First-principles data

1. ordered Ga0.8Al0.2P [R3m]: DFT-PBE (remark: doubtful) average electron effective mass 0.38 m_0
2. CoIrRu [I4mm]: PET-OMat-S (machine-learned potential) V/N 13.1 Å3/atom
3. ordered Si0.5Ge0.5 [Pmm2], +3% (001) biaxial strain: GFN1-xTB (tight binding) V/N 23.8 Å3/atom
4. MoTaTe4 [P-6m2], -1% biaxial strain in the (0001) plane: rev-vdW-DF2 ε_⊥ (normal to the (0001) plane) 0.684 %
5. BaCdOS [Cmcm]: MACE-MPA-0 (machine-learned potential) V/N 22.5 Å3/atom
6. NbTe4 [P4/mcc]: DFT (LDA) V/N 27.7 Å3/atom [experimental value: volume = 27.67 Å³/atom (diffraction)]
7. monoclinic Ag2CO3, +4.5% (100) biaxial strain: PET-OMAD-S+D3(BJ) (machine-learned potential) V/N 12.3 Å3/atom [experimental value: unstrained Ag2CO3 (P21/m): volume = 12.57 Å³/atom (diffraction)]
8. TiCo6Ge6 [P6/mmm], +2% biaxial strain in the (11-20) plane: MACE-MPA-0 (machine-learned potential) energy difference ΔE with respect to the unstrained lattice 10.96 meV per atom, half-trace of the in-plane stress tensor (compression negative) 6.458 GPa
9. C5TaW4 [P-6m2], +3% (0001) biaxial strain: DFT-PBE DOS near E_F (about ±0.2 eV) 0.272 states/eV per atom
10. Al6Nb4Si3Zn3 [Pmm2], +1% (010) biaxial strain: DFT-PBEsol lattice parameter a 3.740 Å, b 7.404 Å, lattice parameter c 8.772 Å, calculated density 5.563 g/cm3, mean nearest-neighbor separation 2.625 Å, shortest Zn–neighbor distance in the first coordination shell 2.630 Å
11. CoCuNi6 [P4/mmm], uniaxial [001] strain of +0.8%: DFT-PBE DOS near E_F (about ±0.2 eV) 1.151 states/eV per atom, DOS spin polarization near E_F -70.86 %, maximum atom-resolved spin moment 1.774 Bohr magnetons
12. AgCu2Sn [R3m]: DFT-PBEsol formation energy per atom 0.06 eV per atom